First-principles data

| crystal | symmetry | system | method | remark | result | expt. |
|---|---|---|---|---|---|---|
| NaCu$_{3}$OS | No. 160 | - | PBE+U+D3(BJ) | - | calculated smallest direct gap 2.292 eV | - |
| YPd$_{3}$ | No. 221 | at the lattice parameters of YAl$_{3}$ | DFT (r2SCAN) | - | elastic constant C44 46.03 GPa; Poisson's ratio (Hill average) 0.284; longitudinal speed of sound in a polycrystal 3.892 km/s; transverse speed of sound in a polycrystal 2.137 km/s; elastic Debye temperature 265.4 K | unstrained YPd3 (Pm-3m): Debye temperature 312 K (polycrystal, calorimetric, low-temperature specific heat) |
| Ag$_{4}$PdNiSn$_{2}$ | No. 6 | (001)-plane biaxial strain: +2%, cell clamped out of plane | revTPSS | - | density of states within about 0.2 eV of the Fermi level 0.420 states/eV per atom | - |
| ScAlN$_{2}$ | No. 8 | - | PET-OMat-S+D3(BJ) (machine-learned potential) | - | volume 9.8 Å³/atom | - |
| MnPtNi$_{2}$ | No. 25 | - | SevenNet-0 (machine-learned potential) | - | shear modulus (Hill average) 37.08 GPa; Young's modulus (Hill average) 102.5 GPa; Poisson's ratio (Hill average) 0.382; longitudinal speed of sound in a polycrystal 3.996 km/s; transverse speed of sound in a polycrystal 1.744 km/s; elastic Debye temperature 252.6 K | - |
| fcc Sb | Fm-3m | - | SevenNet-l3i5 (machine-learned potential) | - | volume 27.4 Å³/atom | volume 24.49 Å³/atom (diffraction) |
| TaWS$_{4}$ | No. 187 | -0.5% equibiaxial strain in (0001) | DFT-PBE | - | calculated band gap 0.00 eV | - |
| SnTeO4 | Cmmm | - | DFT-PBEsol | - | mean electron effective mass 0.44 m_e | - |
| Ga$_{3}$N$_{2}$P | No. 186 | at p = 6 GPa | DFT-PBEsol | - | change in volume -4.115 % | - |
| rock-salt PbTe | No. 225 | +1.5% [001] uniaxial strain, lateral dimensions fixed | DFT-PBE | - | lowest optical phonon at the zone centre (negative if imaginary) -25.33 cm⁻¹ | - |
| CdHgS2 | P-4m2 | -2.25% biaxial strain in the (001) plane | DFT-PBE | - | lowest optical phonon at the zone centre (negative if imaginary) 32.64 cm⁻¹ | - |
| MnP-type PdSi | - | - | DFT (LDA) | - | lattice constant a 5.514 Å; lattice constant b 3.447 Å; lattice constant c 6.035 Å; density 7.790 g/cm³; mean distance to the nearest neighbour 2.416 Å | a = 5.599, b = 3.381, c = 6.133 Å (diffraction, on the paper's own axes), density 7.76 g/cm³ (MnP type) |
| ZnSnS$_{2}$ | No. 99 | - | hybrid DFT (HSE06) | - | calculated band gap 0.00 eV | - |
| cubic perovskite SrNbO3 | Pm-3m | -2.4% biaxial strain in the (001) plane | WC | doubtful: it includes the strain energy of another functional's geometry | energy relative to the unstrained cell 3.563 meV/atom | - |
| In$_{2}$AlP$_{2}$Sb | No. 44 | - | DFT (r2SCAN) | - | lattice constant a 4.203 Å; lattice constant b 4.250 Å; lattice constant c 17.97 Å; density 4.555 g/cm³; mean distance to the nearest neighbour 2.536 Å; shortest distance from Al to its first shell of neighbours 2.441 Å | - |
| Cd$_{5}$S$_{2}$SeTe$_{2}$ | No. 160 | uniaxial strain ε = -0.75% along [0001] | DFT-PBEsol | - | calculated band gap 0.00 eV | - |
| monoclinic Cd$_{3}$TeO$_{6}$ | - | +3% equibiaxial strain in (010) | DFT-PBEsol | - | mean electron effective mass 0.16 m_e | - |
| AgTlSe$_{2}$ | No. 156 | - | MACE-MPA-0 (machine-learned potential) | - | formation energy -0.17 eV/atom | - |
| LaFe$_{2}$P$_{2}$ | No. 139 | -0.8% equibiaxial strain in (001) | DFT-PBE | - | lattice constant a 3.786 Å; lattice constant c 11.04 Å; density 6.558 g/cm³; mean distance to the nearest neighbour 2.385 Å; shortest distance from La to its first shell of neighbours 3.145 Å; longest distance from La to its first shell of neighbours 3.347 Å | unstrained LaFe2P2 (I4/mmm): a = 3.838, c = 11.006 Å (295 K) |
| MgZnO2 | P3m1 | - | rigid-ion Morse (force field) | - | shear modulus (Hill average) 34.35 GPa; Young's modulus (Hill average) 94.91 GPa; energy relative to the Pmc21 structure 1.28 meV/atom | - |
| YAlO3 | R-3 | - | DFT (r2SCAN) | doubtful | mean electron effective mass 2.12 m_e | - |
| Cs$_{3}$La$_{3}$Si$_{2}$I$_{4}$ | No. 9 | - | DFT-PBE | - | shortest distance from I to its first shell of neighbours 3.266 Å; longest distance from I to its first shell of neighbours 3.820 Å | - |
| TiSiC$_{2}$ | No. 186 | - | DFT-PBE | - | elastic constant C33 354.4 GPa; elastic constant C44 39.19 GPa; Poisson's ratio (Hill average) 0.316; longitudinal speed of sound in a polycrystal 8.940 km/s; transverse speed of sound in a polycrystal 4.639 km/s; elastic Debye temperature 678.6 K | - |
| InGaAsSb | No. 25 | +2.4% equibiaxial strain in (100) | PET-MAD-S 1.6 (machine-learned potential) | - | energy relative to the unstrained cell 10.31 meV/atom; mean in-plane stress, positive in tension 2.360 GPa | - |